First-principles data

Task: estimate the DFT (PBEsol) result for Pb2TiSnO6 (Pmm2) (+1.5% biaxial strain in the (001) plane, other dimensions held).
Answer: electron band mass 0.57 m_0

Q: What does PET-OMat-S (machine-learned potential) give for S (P3121)?
A: The atomic volume is 34 Å³ per atom.
Experiment gives S (Fddd) a volume of 25.76 Å³/atom (298 K, diffraction).

Q: What does DFT (PBE) give for NaCl-type tin(II) sulfide (-1% biaxial strain in the (001) plane)?
A: The atomic volume is 25 Å³ per atom.
Experiment gives unstrained SnS (Fm-3m) a volume of 24.39 Å³/atom (diffraction).

Task: estimate the MACE-MPA-0 (machine-learned potential) result for magnesium germanium nitride (P3m1) (+1.5% uniaxial strain along [0001]) (remark: without LO-TO splitting).
Answer: highest Γ-point phonon frequency 776 1/cm

Task: estimate the DFT (r2SCAN) result for Sr2HfTiO6 (Amm2) (+1.2% uniaxial strain along [100]) (remark: doubtful).
Answer: reciprocal of the direction-averaged inverse hole effective mass 1.466 m_0

Task: estimate the r2SCAN+rVV10 result for ordered GeS0.5Se0.5 (Pm) (+3% biaxial strain in the (001) plane).
Answer: atomic volume 23 Å³ per atom

Task: estimate the DFT (PBEsol) result for Ga2AlAs2Sb (Imm2) (remark: without LO-TO splitting).
Answer: highest Γ-point phonon frequency 354 1/cm

Q: What does GFN1-xTB (tight binding) give for HfTi2V2N5 (R3m) (-1.6% biaxial strain in the (0001) plane) (remark: doubtful: it relaxed to a cell whose proportions differ from the given one's by over 8%)?
A: The total energy per atom referenced to zero strain is 6.817 meV atom⁻¹ and the mean in-plane stress (negative in compression) is -8.386 GPa.

Q: What does DFT (PBEsol) give for NbP (P-6m2) (+1.5% biaxial strain in the (0001) plane)?
A: The average DOS within approximately ±0.2 eV of the Fermi level is 0.291 states/eV per atom, the average v_F is 3.298 10⁵ m/s, the total energy per atom referenced to zero strain is 5.953 meV atom⁻¹ and the mean in-plane stress (negative in compression) is 4.040 GPa.

Task: estimate the rev-vdW-DF2 result for Ge2Si (P3m1).
Answer: atomic volume 23 Å³ per atom

Task: estimate the DFT (PBEsol) result for w-boron nitride (+1.12% shear strain between [1-100] and [11-20]).
Answer: calculated band gap E_g 4.9 eV
As measured, unstrained BN (hexagonal, P63/mmc) has a band gap of 5.97 eV (single crystal).

Task: estimate the r2SCAN+D3(BJ) result for moschelite (mercury(I) iodide) (I4/mmm).
Answer: lowest optical-branch frequency at the BZ center (negative for an imaginary mode) 30.88 1/cm

Task: estimate the DFT (PBE) result for ordered Mg0.5Zn0.5O (R3m) (+1.5% biaxial strain in the (0001) plane).
Answer: out-of-plane strain normal to (0001) -1.008 %

Task: estimate the HSE06@PBE result for CsCl-type thallium(I) iodide (Pm-3m).
Answer: calculated band gap E_g 1.9 eV
In experiments on TlI (Cmcm), the band gap is 2.8 eV.

Q: What does SevenNet-l3i5 (machine-learned potential) give for Sr2LaNbO6 (P4/mmm)?
A: The atomic volume is 16 Å³ per atom.

Q: What does DFT (PBE) give for Ti2MoWCN (Imm2) (+0.5% biaxial strain in the (001) plane)?
A: The atomic volume is 13 Å³ per atom.

Q: What does DFT-LDA give for cubic STO (-0.8% biaxial strain in the (001) plane) (remark: without LO-TO splitting)?
A: The highest Γ-point phonon frequency is 582 1/cm.
Measurements on unstrained SrTiO3 (cubic perovskite, Pm-3m) find a highest zone-centre phonon of 546.1 cm⁻¹ (single crystal, 300 K, FTIR reflectivity).

Q: What does EAM (force field) give for Cu3Au-type AuAg3?
A: The lowest optical-branch frequency at the BZ center (negative for an imaginary mode) is 98.65 1/cm.

Q: What does hybrid DFT (HSE06) give for YSc4AlN6 (Pm) (+3.6% shear strain between [001] and [010])?
A: The calculated band gap E_g is 1.1 eV.

Task: estimate the rev-vdW-DF2 result for NiN6H12O4 (C2/m) (+1.2% uniaxial strain along [010]).
Answer: net spin moment 0.1 μB per atom

Task: estimate the SevenNet-0 (machine-learned potential) result for PtCoSi (F-43m).
Answer: lowest optical-branch frequency at the BZ center (negative for an imaginary mode) 179.8 1/cm

Q: What does HSE06@PBE give for ordered Sn0.5Ge0.5S (P21/m) (on the lattice of SnGeSe2)?
A: The calculated smallest direct gap is 1.887 eV.

Task: estimate the DFT (PBE) result for PtNi3Al4 (R3) (on the lattice of PtNi3Si4) (remark: doubtful).
Answer: average DOS within approximately ±0.2 eV of the Fermi level 0.238 states/eV per atom

Q: What does DFT (PBEsol) give for geikielite (magnesium metatitanate) (R-3) (remark: doubtful)?
A: The reciprocal of the direction-averaged inverse hole effective mass is 2.221 m_0.